Computed values

With r²SCAN+rVV10, we obtain for ThNBr in P4/nmm (no spin) a density of 8.52 g/cm³ and a cohesive energy of 6.48 eV/atom.
Calculations on TiICl₂ in Cmcm with r²SCAN+U+rVV10 yield a formation energy of -1.54 eV per atom.
Calculations on rock-salt NaCl in Fm-3m with r2SCAN meta-GGA yield a shear modulus of 17.1 GPa and a Young's modulus of 43 GPa. Experimentally, NaCl (Fm-3m) has a shear modulus of 15 GPa (300 K) and a Young's modulus of 40.2 GPa.
With the Wannier-Mott model (on r²SCAN's masses and permittivity), we obtain for In₂Te₃ in Cc a binding energy of the exciton by the Wannier-Mott model of 0.015 eV and a radius of the exciton by the Wannier-Mott model of 53.1 Å.
With r2SCAN meta-GGA, we obtain for AlOs₃Y₂ in R-3m a magnetic moment of 0.22 μB per atom.
With r²SCAN+rVV10, we obtain for Tl2CdSnTe4 in I-42m a volume of 32.7 Å³ per atom. Measurements on it find a volume of 32.02 Å³/atom (175 K, diffraction).
Calculations on Cs4BiMgCl3 in P4/nmm with r²SCAN+rVV10 yield a formation energy of -1.74 eV per atom.
Calculations on cubic perovskite MgCsCl₃ with HSE06 hybrid DFT yield a calculated least direct gap of 5.84 eV. As measured, MgCsCl3 (P63/mmc) has a band gap of 8.5 eV.
Calculations on Y4FeGa12 in Im-3m with DFT (PBE) yield a density of 6.50 g/cm³, an energy above competing phases of -2 meV/atom, a cohesive energy of 3.66 eV/atom and a states at Fermi level of 0.42 per eV per atom.
Calculations on Li2MgSiO4 in Pmn21 with r2SCAN meta-GGA yield a volume of 10.1 Å³ per atom. Measurements on Li2MgSiO4 (P21/c) find a volume of 10.51 Å³/atom (diffraction).
Calculations on CaBe2Ge2-type Co₂ThP₂ with r2SCAN meta-GGA (remark: the magnetic order is undecided) yield a largest atomic moment of 0.91 μB, a magnetisation of 0.00 T, a size of the spin polarisation at Fermi level of 0.0 % and a lead of parallel spins over the best other order of -1 meV per magnetic atom.
Calculations on Cs2PdSe4 in I-42d with r²SCAN+rVV10 (remark: the crystal is unstable) yield an energy given off on taking up O2 of 5.11 eV per molecule.